When the cesium lithium iodide CsLiI$_2$ (P$\bar{3}$m1) is calculated with HSE06@PBE, the theoretical VBM–CBM gap is 4.4 eV.

We ran DFT-r2SCAN on NbO$_2$ (niobium dioxide) (I4$_1$/amd) (-1.5% biaxial strain in the (110) plane, other dimensions held) and found that its theoretical VBM–CBM gap is 0.0 eV. In experiments on unstrained NbO2 (I41/a), the band gap is 0.88 eV.

We ran DFT (LDA) on the indium aluminum nitride In$_2$Al$_3$N$_5$ (R$\bar{3}$m) (+2.4% biaxial strain in the (0001) plane) and found that its theoretical VBM–CBM gap is 1.5 eV.

We ran GW (G₀W₀@PBE) on cubic SrTiO3 (Pm-3m) (+4.5% biaxial strain in the (001) plane, other dimensions held) and found that its theoretical VBM–CBM gap is 2.9 eV. In experiments on unstrained SrTiO3 (Pm-3m), the band gap is 3.2 eV (bulk).

We ran LDA (VWN) on Pt$_2$GeSi (P2$_1$/m) and found that its theoretical VBM–CBM gap is 0.0 eV.

We ran HSEsol on hexagonal indium(III) nitride (+2% biaxial strain in the (0001) plane) (remark: doubtful: the step to a band edge, which was taken from another method's bands, may not hold here) and found that its theoretical VBM–CBM gap is 0.5 eV. Experimentally, unstrained InN (P63mc) has a band gap of 0.7 eV (300 K, direct).

We ran PBE+D3(BJ) on Ga$_2$TeSe (P3m1) and found that its theoretical VBM–CBM gap is 0.2 eV. When GaTe0.5Se0.5 (alloy, monoclinic, C2/m) is measured, the band gap is 1.8 eV (nanostructure, photoluminescence).

We ran HSE06@PBE on KH$_2$PO$_3$Te (Cm) (+2.4% uniaxial strain along [010], other dimensions held) and found that its theoretical VBM–CBM gap is 4.1 eV.

We ran DFT-PBE on 1T-niobium diselenide and found that its theoretical VBM–CBM gap is 0.0 eV. In experiments on NbSe2 (P63/mmc), the band gap is 0 eV (a metal, no gap).

When Al$_2$GaPAs$_2$ (P3m1) (at 3 GPa) is calculated with DFT-PBE, the theoretical VBM–CBM gap is 1.3 eV.

When the mercury magnesium telluride HgMg$_2$Te$_3$ (P3m1) is calculated with PBE+D4, the theoretical VBM–CBM gap is 0.6 eV.

When the tungsten molybdenum oxide W$_3$MoO$_{12}$ (I4mm) is calculated with DFT-PBE, the theoretical VBM–CBM gap is 0.4 eV.

When η-AuSn4 (Ccce) is calculated with DFT-PBEsol, the theoretical VBM–CBM gap is 0.0 eV.

We ran DFT-PBEsol on a 2D sheet of HfSeTe (+2% biaxial strain in its plane) and found that its theoretical VBM–CBM gap is 0.0 eV.

We ran HSE06@PBE on a 2D sheet of YTe$_2$I$_2$ and found that its theoretical VBM–CBM gap is 1.7 eV.

We ran WC on Pd$_3$CoGeSi$_3$ (Pm) and found that its theoretical VBM–CBM gap is 0.0 eV.

We ran DFT (LDA) on the lanthanum vanadium sulfide LaVS$_4$ (P2/m) (on the lattice of LaVSe4) and found that its theoretical VBM–CBM gap is 0.0 eV.

When Cu$_2$Se (cuprous selenide) (Pn$\bar{3}$m) is calculated with DFT (LDA), the theoretical VBM–CBM gap is 1.7 eV. Experiment gives Cu2Se (cubic, Fm-3m) a band gap of 1.4 eV (indirect).

We ran rSCAN on the hafnium zirconium oxide HfZr$_3$O$_8$ (C2/m) (at 8 GPa) and found that its theoretical VBM–CBM gap is 4.0 eV.

When sulvanite-type copper tantalum selenide (P$\bar{4}$3m) is calculated with PBE0, the theoretical VBM–CBM gap is 3.3 eV. Experiment gives Cu3TaSe4 (P-43m) a band gap of 2.35 eV (sulvanite).

When ZrV$_2$W$_3$ intermetallic (Cmmm) is calculated with LDA (VWN), the theoretical VBM–CBM gap is 0.0 eV.

We ran DFT-r2SCAN on Zn4Te3S (Cm) and found that its theoretical VBM–CBM gap is 1.1 eV.

When the tantalum titanium carbide Ta$_2$TiC$_2$ (R$\bar{3}$m) (on the lattice of Ta2VC2) is calculated with DFT (LDA), the theoretical VBM–CBM gap is 0.0 eV.

We ran DFT-PBE on the strontium zirconium tin oxide Sr$_2$ZrSnO$_6$ (Amm2) (at 2 GPa) and found that its theoretical VBM–CBM gap is 2.7 eV.

We ran HSE06@PBE on HgBr (I4/mmm) (+1.6% uniaxial strain along [100], other dimensions held) and found that its theoretical VBM–CBM gap is 2.8 eV.

We ran LAK on Mg2Co3Pd3C2 (P-4m2) and found that its theoretical VBM–CBM gap is 0.0 eV.

When the hafnium titanium nitride HfTiN$_2$ (C2/m) is calculated with DFT (LDA), the theoretical VBM–CBM gap is 0.0 eV.

We ran GW (G₀W₀@PBE) on rock-salt AgCl (Fm-3m) and found that its theoretical VBM–CBM gap is 2.3 eV. As measured, it has a band gap of 3.2 eV (indirect).

We ran DFT-r2SCAN on MoGeSi (I4mm) (+0.75% uniaxial strain along [001]) and found that its theoretical VBM–CBM gap is 0.0 eV.

When AlGaAsSb (R3m) (+1% uniaxial strain along [0001]) is calculated with DFT-PBEsol, the theoretical VBM–CBM gap is 0.4 eV.

We ran GW (G₀W₀@LDA) on CaZrO$_3$ (calcium zirconium oxide) (P4mm) and found that its theoretical VBM–CBM gap is 5.3 eV.

When rutile hafnia (P4$_2$/mnm) is calculated with GW (G₀W₀@PBE), the theoretical VBM–CBM gap is 5.7 eV. In experiments on HfO2 (monoclinic, P21/c), the band gap is 5.8 eV.